Calculated properties

MnCu in P4/mmm was studied in DFT (r2SCAN), where its largest atom-resolved magnetic moment equals 3.81 Bohr magnetons, its magnetisation μ_0M equals 0.00 T, its absolute value of the spin polarization at E_F equals 0.00 % and its energy of the lowest non-ferromagnetic order relative to the ferromagnetic state equals -90 meV per magnetic atom.
Within DFT (r2SCAN), Li₂Fe₃Pd₃Ga₈ in Pm-3m is found to have a largest atom-resolved magnetic moment of 2.40 Bohr magnetons and an absolute value of the spin polarization at E_F of 13 %.
Within r²SCAN+rVV10, AuIrO₄ in P2₁/c is found to have a largest atom-resolved magnetic moment of 0.25 Bohr magnetons, a magnetisation μ_0M of 0.00 T, an absolute value of the spin polarization at E_F of 0.00 % and an energy of the lowest non-ferromagnetic order relative to the ferromagnetic state of -8 meV per magnetic atom.
Within DFT (r2SCAN), PmUSn₃ in P-1 (remark: 4f moments left out; the magnetic order is undecided) is found to have a largest atom-resolved magnetic moment of 2.71 Bohr magnetons, a magnetisation μ_0M of 0.28 T, an absolute value of the spin polarization at E_F of 49 % and an energy of the lowest non-ferromagnetic order relative to the ferromagnetic state of 0.0 meV per magnetic atom.
Within DFT (r2SCAN), FeNi in R-3m is found to have a largest atom-resolved magnetic moment of 2.91 Bohr magnetons, a magnetisation μ_0M of 1.83 T, an absolute value of the spin polarization at E_F of 71 % and an energy of the lowest non-ferromagnetic order relative to the ferromagnetic state of 83 meV per magnetic atom. Experiment gives FeNi (alloy, Fm-3m) an ordered moment of 2.6 μB (for Fe, neutron diffuse scattering). Experiment gives FeNi (Fm-3m) a saturation magnetisation of 1.6 T (nominal composition, typical value).
Within DFT (r2SCAN), Li₆Ba₃Fe₃Al₃As₈P in Pmmn is found to have a largest atom-resolved magnetic moment of 2.83 Bohr magnetons, a magnetisation μ_0M of 0.00 T, an absolute value of the spin polarization at E_F of 0.00 % and an energy of the lowest non-ferromagnetic order relative to the ferromagnetic state of -351 meV per magnetic atom.
VWCr₂ in F-43m was studied in DFT (r2SCAN), where its largest atom-resolved magnetic moment equals 1.95 Bohr magnetons, its magnetisation μ_0M equals 0.00 T, its absolute value of the spin polarization at E_F equals 1 % and its energy of the lowest non-ferromagnetic order relative to the ferromagnetic state equals -33 meV per magnetic atom.
CuWF₈ in P2₁ was studied in r²SCAN+rVV10, where its largest atom-resolved magnetic moment equals 0.72 Bohr magnetons, its magnetisation μ_0M equals 0.00 T and its energy of the lowest non-ferromagnetic order relative to the ferromagnetic state equals -42 meV per magnetic atom.